DFT results

With PET-OMAD-S (machine-learned potential), we obtain for TiIr2In (I4/mmm) a bulk modulus B0 of 220 GPa. Calculations on Cs2GeP2 (#72) (biaxially strained by -3.6% in the (100) plane) with DFT (r2SCAN) yield a total energy per atom referenced to zero strain of 16.37 meV per atom and an average in-plane normal stress (+ tensile, − compressive) of -2.151 GPa. In the lab, GaP (P63mc) shows a band gap of 2.19 eV (nanostructure, film, 10 K, photoluminescence excitation). With MGGAC, we obtain for 2H-GaP (ε_biax = -2.25% in the (11-20) plane, all other strains zero) a computed electronic band gap of 1.8 eV. In experiments on InTe (I4/mcm), the formation enthalpy is -17.2 kcal/mol (298 K). Calculations on InTe (#42) with PET-MAD-S 1.6 (machine-learned potential) (remark: doubtful: it includes the strain energy of another functional's geometry) yield a heat of formation of -0.5 eV/atom. Calculations on Ca2La4Sn2PN (I4/mmm) with DFT (r2SCAN) yield a heat of formation of -1.1 eV/atom. With DFT (r2SCAN), we obtain for Y3Ru2Ag (P4/mmm) an electronic DOS in a window of about ±0.4 eV centered on the Fermi energy of 0.483 states/eV per atom and a frequency of the highest optical mode at Γ in the computed cell of 212.1 cm⁻¹. Calculations on tetragonal KN3 (-2% strain applied along the [100] axis) with PET-OMAD-S (machine-learned potential) yield a total energy per atom referenced to zero strain of 0.787 meV per atom and an applied uniaxial stress (σ > 0 for tension) of -0.782 GPa. Calculations on ZnHg2SeTe2 (#156) with DFT (LDA) yield a lowest Γ-point phonon frequency excluding acoustic modes (imaginary reported as negative) of 21.82 cm⁻¹. Calculations on Nb3Ru (#225) with DFT (r2SCAN) yield a ρ(300 K) of 10 μΩ-cm. Calculations on CaMg2CdO4 (#65) with HSE06+BSE yield an electron–hole binding energy of the lowest direct excitonic state of 0.551 eV and a n(589 nm) with excitonic effects of 1.999. With OFR2, we obtain for TaMo2C (#194) an electronic DOS in a window of about ±0.2 eV centered on the Fermi energy of 0.742 states/eV per atom. Experiment gives Cu (Fm-3m) a plasma energy of 9 eV (approximate, Drude plasma energy), a plasma energy of 8.9 eV and a plasma energy of 8.4 eV (300 K, infrared Drude fit). With DFT (PBEsol), we obtain for hcp Cu an electronic DOS in a window of about ±0.2 eV centered on the Fermi energy of 0.326 states/eV per atom, a Fermi velocity averaged over the Fermi surface of 9.504 10⁵ m/s, a ħω_p (directional average) of 8.756 eV, a free-carrier plasma energy in the ab plane of 8.668 eV, a c-axis Drude plasma frequency of 8.931 eV and a directionally averaged resistivity–mean free path product of 6.548 10⁻¹⁶ Ω m². With DFT (LDA), we obtain for HfPt2Ni (#123) an electronic DOS in a window of about ±0.2 eV centered on the Fermi energy of 0.212 states/eV per atom and a Fermi velocity averaged over the Fermi surface of 3.020 10⁵ m/s. Calculations on Pb4S2SeTe (#160) with MACE-MPA-0 (machine-learned potential) yield a lowest Γ-point phonon frequency excluding acoustic modes (imaginary reported as negative) of 10.16 cm⁻¹. With Stillinger-Weber (force field), we obtain for HgZn5S4Te2 (#8) (remark: without LO-TO splitting) a top zone-centre optical mode of 432 cm⁻¹. With hybrid DFT (HSE06), we obtain for LuAl2Si2 (P-3m1) (-0.8% biaxial strain in the (0001) plane) a cell volume per atom of 19 A^3/atom.